{"compound": "SnBrI3", "space_group": "P21", "method": "HSE06+D3(BJ)", "enthalpy of formation [eV atom⁻¹]": -0.82}
{"compound": "trigonal NiPtPb2", "space_group": "#164", "method": "r2SCAN", "volume per atom [A^3/atom]": 20.5}
{"compound": "tetragonal Hf3Zn2Sn", "space_group": "#123", "method": "PET-OMat-S (machine-learned potential)", "lowest ω_opt(Γ) (< 0 if imaginary) [1/cm]": 48.15}
{"compound": "trigonal ZrTaGaC", "space_group": "#164", "method": "PBEsol", "remark": "without LO-TO splitting", "highest Γ-point phonon frequency [1/cm]": 654}
{"compound": "beta-cristobalite SiO2", "space_group": "#122", "method": "HSE06", "calculated band gap Eg [eV]": 7.59, "observed": "SiO2 (phase not stated): band gap 9.0 eV (300 K)"}
{"compound": "tetragonal CuMn2InS4", "space_group": "#121", "method": "PBEsol+DMFT", "maximum dynamically screened moment of a d shell in the paramagnetic state [μB]": 4.778, "maximum equal-time d-shell moment [μB]": 4.801}
{"compound": "FeMn4", "space_group": "I4/m", "system": "at 8 GPa", "method": "PBEsol", "lattice constant a [Å]": 5.478, "unit-cell parameter c [Å]": 3.397, "density ρ [g/cm³]": 8.977, "average nearest-neighbor distance [Å]": 2.402, "shortest Mn–neighbor distance in the first coordination shell [Å]": 2.395, "distance from manganese to the furthest atom in its first coordination sphere [Å]": 2.473}
{"compound": "rhombohedral CdY4Zn2Al", "space_group": "#166", "method": "r2SCAN", "enthalpy of formation [eV atom⁻¹]": -0.41}
{"compound": "monoclinic Sr2GeO4", "space_group": "#14", "method": "PBEsol", "volume per atom [A^3/atom]": 14.7}
{"compound": "rhombohedral Na4HgP2", "space_group": "#166", "method": "r2SCAN", "lattice constant a [Å]": 4.970, "unit-cell parameter c [Å]": 25.53, "density ρ [g/cm³]": 3.234, "average nearest-neighbor distance [Å]": 2.688, "observed": "a = 5.008 Å (single crystal, single-crystal X-ray diffraction)"}
{"compound": "tetragonal MgScAuPt", "space_group": "#99", "method": "WC+SOC", "average DOS within approximately ±0.2 eV of the Fermi level [states/eV per atom]": 0.449, "mean magnitude of the group velocity on the Fermi surface [10⁵ m/s]": 6.588}
{"compound": "rhombohedral MgLu2HfO6", "space_group": "#148", "method": "PET-OMAD-S (machine-learned potential)", "remark": "without LO-TO splitting", "highest Γ-point phonon frequency [1/cm]": 645}